Q: What does SevenNet-0 (machine-learned potential) give for InGa<sub>3</sub>Sb<sub>4</sub> (No. 25)?
A: The ΔE<sub>f</sub> is -0.13 eV atom⁻¹.

Q: What does DFT-LDA give for TaPt (No. 51)?
A: The ΔE<sub>f</sub> is -0.65 eV atom⁻¹.

Q: What does DFT-LDA give for Ag<sub>2</sub>HgSiTeSe<sub>3</sub> (No. 31) (remark: doubtful: it includes the strain energy of another functional's geometry)?
A: The ΔE<sub>f</sub> is -0.16 eV atom⁻¹.

Task: estimate the hybrid DFT (HSE06) result for TaWN<sub>2</sub> (No. 26) (remark: doubtful: it includes the strain energy of another functional's geometry).
Answer: ΔE<sub>f</sub> -0.42 eV atom⁻¹

Task: estimate the DFT-LDA result for Ag<sub>5</sub>F<sub>4</sub>Br (No. 87).
Answer: ΔE<sub>f</sub> -0.87 eV atom⁻¹

Q: What does mBEEF give for HfSnSe<sub>2</sub>Te<sub>2</sub> (No. 12) (remark: doubtful: it includes the strain energy of another functional's geometry)?
A: The ΔE<sub>f</sub> is -0.62 eV atom⁻¹.

Task: estimate the r²SCAN+D3(BJ) result for MgSrPdAg (R3m).
Answer: ΔE<sub>f</sub> -0.41 eV atom⁻¹

Q: What does DFT (PBEsol) give for In<sub>4</sub>PSb<sub>3</sub> (No. 156)?
A: The ΔE<sub>f</sub> is -0.06 eV atom⁻¹.

Task: estimate the PET-OMAD-S (machine-learned potential) result for K<sub>3</sub>NaC<sub>4</sub>N<sub>4</sub> (No. 42).
Answer: ΔE<sub>f</sub> -0.21 eV atom⁻¹

Task: estimate the PET-MAD-S 1.6 (machine-learned potential) result for HgTl<sub>2</sub>Cl<sub>2</sub> (No. 139).
Answer: ΔE<sub>f</sub> -0.85 eV atom⁻¹

Task: estimate the rev-vdW-DF2 result for SnSTe (No. 166) (remark: doubtful: it includes the strain energy of another functional's geometry).
Answer: ΔE<sub>f</sub> -0.23 eV atom⁻¹

Q: What does DFT (PBEsol) give for Zn6SSe5 (P3m1)?
A: The ΔE<sub>f</sub> is -0.69 eV atom⁻¹.

Q: What does rVV10 give for MgHfPd<sub>2</sub> (No. 225)?
A: The ΔE<sub>f</sub> is -0.69 eV atom⁻¹.

Q: What does DFT (PBEsol) give for zinc diarsenide (No. 98)?
A: The ΔE<sub>f</sub> is -0.06 eV atom⁻¹.
Experimentally, ZnAs2 (P21/c) has a formation enthalpy of -73.61 kJ/mol, or -0.2543 eV/atom (emf of a molten-salt cell).

Q: What does DFT-LDA give for HfTiAg2 (P4mm)?
A: The ΔE<sub>f</sub> is -0.12 eV atom⁻¹.

Task: estimate the rSCAN result for Mg3Y3AuSi2 (P-62m) (remark: doubtful: it includes the strain energy of another functional's geometry).
Answer: ΔE<sub>f</sub> -0.77 eV atom⁻¹